DFT results

At the PBEsol level, AlSb (aluminum antimonide) shows a formation enthalpy of -0.11 eV atom⁻¹. When AlSb (F-43m) is measured, the formation enthalpy is -50.2 kJ/mol, or -0.26 eV/atom.

According to B3LYP, TaNbO₄F₂ (space group Pmma) (m/n superlattice, m = 2, n = 2) has a computed bandgap of 2.93 eV.

At the MACE-MPA-0+D3(BJ) (machine-learned potential) level, HfTiSi₂C₄ (space group P3m1) (m/n superlattice, m = 1, n = 1) shows a formation enthalpy of 0.01 eV atom⁻¹.

At the MACE-MPA-0 (machine-learned potential) level, Cu2Co2N (space group P4/mmm) shows a formation enthalpy of 0.35 eV atom⁻¹.

At the PBE+D3(BJ) level, a two-dimensional structure of WS₂ (tungsten sulfide) (180°-twisted bilayer, S-on-W stacking) shows a lattice constant a of 3.155 Å, an average nearest-neighbour interatomic distance of 2.409 Å, a thickness d from the bottommost to the topmost atom of 9.242 Å and a centre-to-centre interlayer spacing of 6.088 Å.

According to rev-vdW-DF2, a two-dimensional structure of CoO₂ (cobalt oxide) (bilayer, one layer rotated by 180°, O directly above O) has a magnetic moment of 0.28 μB/atom.

At the LDA level, Sn4S4Se3Te (space group P3m1) shows a formation enthalpy of -0.35 eV atom⁻¹.

According to PET-MAD-S 1.6 (machine-learned potential), ZnSnSbAs (space group I2₁2₁2₁) (m/n superlattice, m = 1, n = 1) has a formation enthalpy of -0.16 eV atom⁻¹.

At the LDA (VWN) level, Pb₃CdS₄ (lead cadmium sulfide) (space group R3̄m) (remark: doubtful) shows an effective mass of electrons of 0.17 m_e.

At the PET-OMAD-S+D3(BJ) (machine-learned potential) level, RbNaLi2Se4 (space group P-6m2) (1 + 1 superlattice) shows a maximum zone-centre phonon frequency ω_max of the modelled cell of 252.6 cm^-1.

According to PBE, the Cu-Ir compound CuIr (space group P4/mmm) (m/n superlattice, m = 1, n = 1) has a volume of 13.4 Å³/atom.

According to PBEsol, Ta2AsP (space group Imm2) has a calculated density of 11.94 g/cm^3, an average nearest-neighbour interatomic distance of 2.537 Å, a lattice constant a of 3.350 Å, a length of lattice vector b of 3.391 Å, a cell length c of 11.45 Å and an average nearest-neighbor distance around Ta (CN = 6) of 2.561 Å.

According to LDA, matlockite-type BaFBr has a direction-averaged optical dielectric constant of 3.276, a zero-frequency electronic refractive index (directional average) of 1.810 and an optical birefringence (extraordinary minus ordinary) of -0.025. In the lab, it shows a refractive index of 1.724 (powder, at 589 nm, along c, grain immersion in white light).

At the HSE06+D3(BJ) level, a two-dimensional structure of SnS₂ (tin sulfide) (bilayer, one layer rotated by 180°, S directly above S) shows a computed smallest direct gap of 2.591 eV.

According to LDA, a sheet of FeBr2 (two layers, parallel, Br over a deeper Br) has a density of states N(E) averaged over approximately EF ± 0.2 eV of 1.254 states/eV per atom, a spin polarization near EF of -100 % and a maximum spin magnetic moment on a single atom of 3.330 Bohr magnetons.

According to revPBE+D3(BJ), a two-dimensional structure of SnSeTe (remark: doubtful) has an electron work function of 5.15 eV.